Simulation summary

| compound | space group | system | experimental value | theory | result |
|---|---|---|---|---|---|
| L12 LaPb3 | - | - | volume = 30.16 Å³/atom (diffraction) | PET-OMAD-S (machine-learned potential) | volume 29.5 Å³ per atom |
| PbSeO3 | P21/m | +0.5% uniaxial strain along [100] | unstrained PbSeO3 (P21/m): band gap = 3.17 eV | PBE0@PBE | calculated band gap 4.69 eV |